Calculated properties

Formula & Space group & System & Functional & Remark & Result & experimental value \\
\hline
MnPt$_{2}$Sb & I4/mmm & - & optB88-vdW & - & enthalpy of formation -0.14 eV per atom & - \\
W$_{3}$VS$_{8}$ & P-6m2 & at the lattice parameters of W$_{3}$VSe$_{8}$ & HSE & - & total magnetic moment per atom 0.09 μB per atom & - \\
ordered InP$_{0.4}$As$_{0.4}$Sb$_{0.2}$ & R3m & - & PET-OMAD-S (machine-learned potential) & without LO-TO splitting & ω$_{max}$(Γ) 309 1/cm & - \\
SSeSn$_{6}$Te$_{4}$ & Cm, No. 8 & - & r²SCAN & doubtful: it relaxed to a cell whose proportions differ from the given one's by over 8% & enthalpy of formation -0.23 eV per atom & - \\
Al$_{4}$ZrTi$_{2}$O$_{12}$ & R-3 & +3% strain along the [11-20] axis, no transverse cell relaxation & PET-OMat-S (machine-learned potential) & - & strain-induced change in total energy 9.785 meV/atom; uniaxial stress (+ tensile, − compressive) 10.14 GPa & - \\
FrRb2VTe4 & I-42m & - & GGA-PBEsol & - & harmonic average of the effective mass of holes over crystal directions 0.708 m_e & - \\
FeMg$_{6}$Ge$_{2}$ & P-62m & - & GGA-PBEsol & without LO-TO splitting & ω$_{max}$(Γ) 287 1/cm & - \\
La$_{2}$YNi$_{9}$ & R-3m & - & HSE & - & DOS within ~0.4 eV of E$_{F}$ 0.501 states/eV per atom & - \\
Hf2Zr2S7Se & P3m1 & +2% uniaxial strain along [0001] & HSE12 & - & theoretical E$_{gap}$ 1.41 eV & - \\
Bi$_{3}$Se$_{3}$O$_{2}$ & I4/mmm & at 2 GPa & rev-vdW-DF2 & - & theoretical E$_{gap}$ 0.27 eV & - \\
Na$_{2}$ZnSiTe$_{4}$ & I-4 & - & GGA-PBEsol & - & a-axis length 7.205 Å; length of lattice vector c 9.759 Å; density 4.260 g/cm^3; average nearest-neighbor distance 2.682 Å & - \\
SiTe$_{2}$ & I4/mcm & - & HSEsol & - & CBM effective mass 0.40 m_e & - \\
MnAsS$_{4}$ & C2/m & collinear up-up-down state & OFR2 & - & total magnetic moment per atom 0.12 μB per atom & - \\
Li$_{3}$NbS$_{2}$Se$_{2}$ & Cmm2 & - & GGA-PBEsol & doubtful & harmonic average of the effective mass of holes over crystal directions 1.768 m_e & - \\
Sc$_{2}$Sn & P4/nmm & - & r²SCAN & - & density 4.833 g/cm^3; average nearest-neighbor distance 3.003 Å; a-axis length 4.277 Å; length of lattice vector c 7.835 Å; average distance from the Sn site to its 9 nearest neighbors 3.051 Å & - \\
CoCu$_{3}$Al$_{4}$ & P4/mmm & - & vdW-DF-cx & - & total magnetic moment per atom 0.03 μB per atom & - \\
PbZrP$_{2}$O$_{8}$ & C2/m & at the lattice parameters of BaZrP$_{2}$O$_{8}$ & GGA-PBEsol & - & theoretical E$_{gap}$ 3.96 eV & - \\
Ag$_{2}$LiSbSe$_{4}$ & I-42m & - & r²SCAN & - & bulk modulus B$_{0}$ 36 GPa & - \\
ZnAlGaSe$_{2}$Te$_{2}$ & C2 & - & HSE03 & doubtful & CBM effective mass 0.30 m_e & - \\
Mg14Si5O24 & Pbam & +2% biaxial strain in the (001) plane & HSE & - & maximum distance from Mg to its first-shell neighbors 2.305 Å; perpendicular strain ε$_{⊥}$ along the (001) normal -1.031 % & - \\
Heusler NbCo2Al & Fm-3m & - & LDA+SOC & - & DOS within ~0.2 eV of E$_{F}$ 0.753 states/eV per atom; maximum local spin moment 0.829 μ_B; magnitude of the largest atomic orbital magnetic moment 0.031 μ_B & ordered moment = 0.67 μB (for Co) \\
Fe$_{2}$TeSe$_{6}$ & P4$_{2}$/mnm & - & r²SCAN & - & DOS within ~0.4 eV of E$_{F}$ 0.641 states/eV per atom; spin polarization around the Fermi energy 6.54 %; maximum local spin moment 2.942 μ_B & - \\
MnB2 & P6/mmm & - & GGA-PBEsol & not the ground state & cell volume per atom 7.3 Å^3/atom & volume = 7.92 Å³/atom (diffraction) \\
NiRu$_{7}$ & P-6m2 & - & r²SCAN & - & reflectance (589 nm) 70.50 %; real part of the complex refractive index at 589 nm 4.833; optical extinction coefficient at a wavelength of 589 nm 5.613; real part of the complex refractive index at 193 nm 0.766; optical extinction coefficient at a wavelength of 193 nm 2.665 & - \\